Benchmark for RhPb (P6/mmm)

### Lattice constant a
| source | value | notes |
|---|---|---|
| expt. | 5.678 Å | diffraction |
| PBEsol | 5.661 Å | calculated |
| r2SCAN0 | 5.649 Å | calculated |
| rVV10 | 5.813 Å | calculated |
| r2SCAN+rVV10 | 5.68 Å | calculated |
| HSE06+D3 | 5.597 Å | calculated |
| LDA | 5.619 Å | calculated |
| PBE | 5.752 Å | calculated |
| RPBE | 5.8 Å | calculated |
| MS2 | 5.654 Å | calculated |
| rev-vdW-DF2 | 5.717 Å | calculated |
| HSE06 | 5.673 Å | calculated |
| B3LYP | 5.799 Å | calculated |
| PBE0 | 5.673 Å | calculated |
| r2SCAN | 5.707 Å | calculated |